Computed values

crystal & space group & system & experiment & functional & cell volume per atom [Å^3/atom] \\
\hline
rhombohedral HfNbCSi & R3m & - & - & PET-MAD-S 1.6 (machine-learned potential) & 14.7 \\
hexagonal WN (tungsten mononitride) & P$\bar{6}$2m & - & WN (P-6m2): volume 10.23 Å³/atom (diffraction) & DFT (PBEsol) & 10.8 \\
B2 cobalt aluminide & - & - & - & DFT (PBE) & 11.6 \\
10H-zinc sulfide & P6$_3$mc & - & volume 19.76 Å³/atom (10-layer polytype, diffraction) & Stillinger-Weber (force field) & 19.7 \\
KAlSTe & Pmm2 & at 3 GPa & - & PBE+D4 & 29.3 \\
trigonal SrCd$_2$P$_2$ & P$\bar{3}$m1 & - & - & SevenNet-l3i5 (machine-learned potential) & 24.4 \\
Sb2O5 & P21/c & - & Sb2O5 (C2/c): volume 11.37 Å³/atom (diffraction) & DFT (PBEsol) & 11.5 \\
tetragonal Hf$_3$TiO$_8$ & I$\bar{4}$2m & - & - & PET-OMAD-S+D3(BJ) (machine-learned potential) & 10.5 \\